Calculations on Ni9O10 (P-1) with r2SCAN+U yield a density of 6.39 g/cm³ and an energy above competing phases of 42 meV/atom.
Calculations on Cs2NiAl4Si2 (I4/mmm) with PBEsol yield a shear modulus of 17 GPa and a Young's modulus of 38 GPa.
Calculations on La5Si4 (Pnma) with r²SCAN yield a formation energy of -0.76 eV/atom.
With r²SCAN, we obtain for Sr4Y6Si6O25 (P-6) a formation energy of -3.48 eV/atom.
With HSE06, we obtain for B2SO6 (Cc) a calculated least direct gap of 8.63 eV.
Calculations on Hf8Ti16TlC16S12 (P-6m2) with r²SCAN yield a magnetic moment of 0.00 μB/atom.
Calculations on a (100) slab of CaMg5MnO8 (Immm) with r²SCAN yield a surface energy of 2.29 J/m2.
With r2SCAN+rVV10, we obtain for FeAsO4 (P3121) a formation energy of -1.46 eV/atom. As measured, FeAsO4 (P21/c) has a formation enthalpy of -899 kJ/mol (298.15 K, calorimetry).
With r2SCAN+rVV10, we obtain for Cu4ZnGa2GeS8 (P-42m) a shear modulus of 38 GPa and a Young's modulus of 99 GPa.
Calculations on monoclinic As2Se3 (start: r²SCAN) with GW (G0W0@r2SCAN) yield a calculated band gap of 2.49 eV. Experiment gives it a band gap of 2.1 eV (crystalline).
Calculations on RaNbO3 (P63/mmc) with r2SCAN+rVV10 yield a bulk modulus of 157 GPa.
Calculations on Al2TeS2 (I41md) with r2SCAN+rVV10 yield a shear modulus of 24 GPa and a Young's modulus of 58 GPa.
Calculations on ThCr2Si2 (I4/mmm) with r²SCAN yield a bulk modulus of 116 GPa.
With r²SCAN, we obtain for RbHgF3 (Pnma) a density of 6.24 g/cm³ and a cohesive energy of 2.92 eV/atom.
With r²SCAN, we obtain for IrB (Cmcm) a density of 14.65 g/cm³, an energy above competing phases of -11 meV/atom, a cohesive energy of 6.89 eV/atom and a states at Fermi level of 0.11 per eV per atom.
With r²SCAN, we obtain for Sc6Ta3C8Br (P63/mmc) an elongation of the equilibrium shape of 1, a share of the equilibrium shape on its main form of face of 81 % and a mean surface energy of the equilibrium shape of 0.78 J/m².
With r²SCAN, we obtain for BaSnGe3O9 (P-6c2) a density of 4.78 g/cm³, an energy above competing phases of 10 meV/atom and a cohesive energy of 5.08 eV/atom.
Calculations on K3LiMgAlSbAs2 (Ibam) with r2SCAN+rVV10 yield a formation energy of -0.76 eV/atom.
With r²SCAN, we obtain for ScPaHf23Si7O64 (P-42m) a magnetic moment of 0.00 μB/atom.
Calculations on Lu4C3 (I-43d) with r2SCAN+rVV10 yield a shear modulus of 49 GPa and a Young's modulus of 127 GPa.
Calculations on a (112) slab of Ba2(PO4)I (I4/mcm) with r2SCAN+rVV10 (remark: the crystal distorts in a learned potential) yield a semilocal electron affinity of 2.40 eV and a semilocal ionisation energy of 6.22 eV.
Calculations on cubic antiperovskite Mg3SbN with r2SCAN+rVV10 yield a formation energy of -0.79 eV/atom.
Calculations on a (010) slab of YHf2Re6 (Cmcm) with r²SCAN yield a work function of 3.07 eV.
Calculations on NiAlP (F-43m) with r²SCAN yield a volume of 13.3 Å³/atom.